Calculated properties

KFePtO4 (space group Pmmn) was studied in r2SCAN+U, where its G equals 34 GPa and its modulus of elasticity in tension equals 90 GPa. Within r2SCAN+U, MgNiO2 (space group P4/mmm) (temperature: 300, grain: 20) (remark: without scattering by spins) is found to have a lattice thermal conductivity along the most conductive direction at 300 K (BTE, r2SCAN+U) of 46.74 W/mK, an orientation-averaged κ_ph at 300 K with all elements monoisotopic (Boltzmann transport, r2SCAN with a Hubbard U correction) of 47.97 W/mK, a lattice thermal conductivity along the a axis at 300 K from the Boltzmann transport equation with r2SCAN+U of 46.74 W/mK, a lattice thermal conductivity along the b axis at 300 K (BTE, r2SCAN+U) of 46.74 W/mK and a lattice thermal conductivity along the c axis at 300 K (BTE, r2SCAN+U) of 42.57 W/mK. AgCu3O2 (space group Ibam) was studied in r2SCAN+U, where its formation energy equals -0.49 eV/atom. Within r2SCAN, AuBi2O7Pt (space group Imma) (remark: the magnetic order is undecided) is found to have a total magnetic moment per atom of 0.09 μB per atom. Co7Ge3Mn2 (space group I4/mmm) was studied in r2SCAN, where its largest atom-resolved magnetic moment equals 3.29 Bohr magnetons, its μ_0M_s equals 1.32 T, its spin polarization ratio at the Fermi energy (absolute value) equals 24 % and its energy of the lowest non-ferromagnetic order relative to the ferromagnetic state equals 73 meV per magnetic atom. Hf6SSe2 (space group P-3m1) was studied in r2SCAN, where its V/N equals 20.3 Å³ per atom. Within r2SCAN+rVV10, GeLiNbO5(110) (space group P2_1/c) is found to have a surface energy of 1.04 J/m^2. Within r2SCAN+U, CuNa2O2 (space group Immm) is found to have a formation energy of -1.27 eV/atom. Within phonons at Γ and the response to a field (r2SCAN+rVV10), Bi4CuIr7Se11Sn (space group R3) (temperature: 600, bands: hse06, carriers: electrons, doping: 19) is found to have an AMSET input static dielectric constant ε_0 of 28.4 and a ħω_po of 12 meV. Within G0W0 from r2SCAN, with spin-orbit coupling where it matters, averaged at 300 K, over all directions, B2BeC4 (space group Cm) is found to have a ⟨m_e*⟩ (G₀W₀) of 0.31 m₀. As measured, MgAl2O4 (Fd-3m) has a bulk modulus of 197 GPa (polycrystal, 294 K, impulse excitation). Within r2SCAN, MgAl2O4 spinel (space group Fd-3m) is found to have an incompressibility of 201 GPa. Within r2SCAN, Fe2MnRh (space group F-43m) is found to have a volumetric mass density of 8.48 g/cm^3, an E_hull (compound itself excluded from the hull) of 156 meV/atom, an atomization energy per atom of 4.57 eV/atom and a DOS at the Fermi level of 0.97 per eV per atom. Experimentally, CuAl0.5Ga0.5Se2 (alloy) has a band gap of 2.21 eV (single crystal, 10 K, from A exciton series, wavelength-modulated reflectivity). Cu2GaAlSe4 (space group Pc) was studied in HISS, where its HISS-predicted energy gap equals 2.37 eV and its calculated E_g^dir − E_g (HISS) equals 0.00 eV. Within r2SCAN, Ag2As3NdO12Zn2 (space group I4_1/acd) is found to have a V/N of 12.3 Å³ per atom. Within r2SCAN+D4, IrPtTe2 (space group R3m) is found to have a total magnetic moment per atom of 0.00 μB per atom. CuAl2-type NiTa2(332) (space group I4/mcm) (spin-restricted) was studied in r2SCAN, where its vacuum work function equals 4.32 eV. Within r2SCAN, cubic Laves phase Os2U is found to have a v_F of 2.02 10⁵ m/s. Sb4Te3 (space group R-3m) was studied in r2SCAN+D4, where its G equals 21 GPa and its modulus of elasticity in tension equals 51 GPa. C3HfNb2 (space group P4/nmm) was studied in r2SCAN, where its volumetric mass density equals 9.52 g/cm^3, its E_hull (compound itself excluded from the hull) equals 18 meV/atom, its atomization energy per atom equals 7.79 eV/atom and its DOS at the Fermi level equals 0.30 per eV per atom. Pd7Au2O10 (space group I41) was studied in r2SCAN, where its total magnetic moment per atom equals 0.00 μB per atom. Within r2SCAN, La2O2Te (lanthanum oxytelluride) (space group P-3m1) is found to have a G of 46 GPa and a modulus of elasticity in tension of 117 GPa. Within LDA, InMoS2 (space group P-6m2) is found to have a calculated VBM–CBM gap of 0.00 eV. CrO4W (space group C2/m) (temperature: 300) was studied in r2SCAN (remark: without scattering by spins), where its max. principal κ_L (300 K, BTE, r2SCAN) equals 51.68 W/mK, its r2SCAN-BTE orientationally averaged lattice thermal conductivity at 300 K in the isotopically pure limit equals 36.26 W/mK, its lattice thermal conductivity κ_a at 300 K from r2SCAN BTE calculations equals 26.32 W/mK, its r2SCAN lattice thermal conductivity κ_L in the b direction at 300 K from the phonon Boltzmann equation equals 51.68 W/mK and its lattice thermal conductivity κ_L in the c direction at 300 K from the phonon BTE with the r2SCAN functional equals 29.41 W/mK. Within r2SCANh, ZnTiO3 (zinc metatitanate) (space group P2_1/c) (remark: without LO-TO splitting) is found to have a highest-frequency Γ mode without LO–TO splitting of 754 cm⁻¹.